Simulation summary

We ran PBEsol0+SOC on Cd2Si2PSb3 (space group C2) and found that its elastic Debye temperature is 271.4 K. We ran PET-MAD-S 1.6 (machine-learned potential) on Cs₂PbCl₄Br₂ (space group I4/mmm) and found that its volume is 34.3 Å³/atom. When In3BAs3Sb (space group Pmm2) is calculated with GGA-PBEsol, the bulk modulus is 58 GPa. Experiment gives La2Mn2O3Se2 (I4/mmm) a = 4.141, c = 18.859 Å (powder, 295 K, X-ray Rietveld refinement). We ran HSE on La₂Mn₂O₃Se₂ (space group I4/mmm) and found that its lattice constant a is 4.119 Å, its lattice constant c is 19.16 Å, its density is 6.065 g/cm³ and its mean distance to the nearest neighbour is 2.368 Å.